Computed values

| compound | symmetry | method | V/N [Å^3/atom] | observed |
|---|---|---|---|---|
| ordered RbIBr0.5Cl0.5 | #8 | DFT-LDA | 38.9 | - |
| CuAu | #59 | DFT-LDA | 13.8 | CuAu (P4/mmm): volume 14.39 Å³/atom (diffraction) |
| TiLi2K2S4 | #21 | DFT-LDA | 22.0 | - |
| Mg2TeF2 | #139 | PET-MAD-S 1.6 (machine-learned potential) | 15.5 | - |